First-principles data

1. TaP in P-6m2, (11-20) in-plane biaxial strain of -0.75%: r²SCAN calculated bandgap 0.00 eV; vs measured: unstrained TaP (I41md): band gap 0 eV (metallic, no gap)
2. SnGe in Imm2, (001) plane strained biaxially by +1%, remaining dimensions unchanged: GGA-PBE ⟨d_NN⟩ 2.614 angstrom, d_min(Sn–first shell) 2.705 angstrom, longest Sn bond length in the first coordination shell 2.884 angstrom
3. Rb3TaNb2O9 in Cm, same cell size and shape as K3TaNb2O9: GGA-PBEsol (remark: doubtful) harmonic mean of the directional hole effective masses 1.433 m₀
4. Ag2HCl in R-3m: GGA-PBE ΔH_f -0.03 eV per atom
5. Fe3Sb in Pm-3m: r²SCAN N(E) within ~0.2 eV of E_F 0.494 states/eV per atom, ⟨v_F⟩ 4.922 10⁵ m/s, spin polarisation near the Fermi level -33.84 %, maximum local spin moment 2.731 Bohr magnetons
6. CuInC2O6 in R-3, +2.25% biaxial strain in the (0001) plane, other dimensions held: GGA-PBE ⟨d_NN⟩ 1.499 angstrom, d_min(In–first shell) 2.225 angstrom, longest In bond length in the first coordination shell 2.225 angstrom
7. Br2Cl3F3 in Cm, (001) in-plane biaxial strain of +1.5%: LDA (remark: doubtful: it relaxed to a cell whose proportions differ from the given one's by over 8%) calculated minimum vertical band gap 1.500 eV
8. Cu5FeSe6 in P3m1, (0001) in-plane biaxial strain of -3%: GGA-PBEsol cell parameter a 3.723 angstrom, unit cell dimension c 18.22 angstrom, mass density 6.436 g cm⁻³, ⟨d_NN⟩ 2.316 angstrom, d_min(Se–first shell) 2.260 angstrom, longest Se bond length in the first coordination shell 2.496 angstrom
9. HfSn2TiO8 in C2/m: GGA-PBEsol bulk elastic modulus 207 GPa
10. Bi2Sc2Se3Te3 in Cm: HSE06 calculated bandgap 0.78 eV
11. Ruddlesden-Popper Sr2ZrO4 in I4/mmm, ε_[110] = +1%, uniaxial: GGA-PBEsol elastic strain energy 0.689 meV/atom, σ_uniaxial (tensile > 0) 1.527 GPa
12. Sn2Ge3Te5 in C2/m: GGA-PBEsol calculated bandgap 0.00 eV